First-principles data

C6H16F6N2OTi (P-1, no. 2) by r2SCAN+rVV10 => atomic volume 8.0 Å³/atom [experiment: volume = 8.62 Å³/atom (293 K, diffraction)]
RhIn2 (P4/mmm, no. 123) by DFT (r2SCAN) => atomic volume 21.1 Å³/atom
C2H8INS (P21/c) by r2SCAN+rVV10 => atomic volume 11.9 Å³/atom [experiment: volume = 11.91 Å³/atom (150 K, diffraction)]
SrCuZn2F8 (Cmmm, no. 65) by r2SCAN+U => atomic volume 13.3 Å³/atom
La6Ir2SeS3 (C2/m) by r2SCAN+rVV10 => atomic volume 26.6 Å³/atom
BaAu2GaSn (I-4m2, no. 119) by DFT (r2SCAN) => atomic volume 24.9 Å³/atom
Cs2Rb2ZnBi2 (R-3m, no. 166) by r2SCAN+rVV10 => atomic volume 51.4 Å³/atom
Li2ZrBr6 (P-31m, no. 162) by r2SCAN+rVV10 => atomic volume 26.6 Å³/atom
Cs2SnPoSe2 (C2/m, no. 12) by r2SCAN+rVV10 => atomic volume 41.8 Å³/atom
Zr4C2SbTe (P-6m2, no. 187) by DFT (r2SCAN) => atomic volume 18.1 Å³/atom
Ba3AgZn3 (C2/m, no. 12) by DFT (r2SCAN) => atomic volume 32.6 Å³/atom
MgZn2-type ZrTc2 by DFT (r2SCAN) => atomic volume 17.0 Å³/atom [experiment: volume = 17.01 Å³/atom (diffraction)]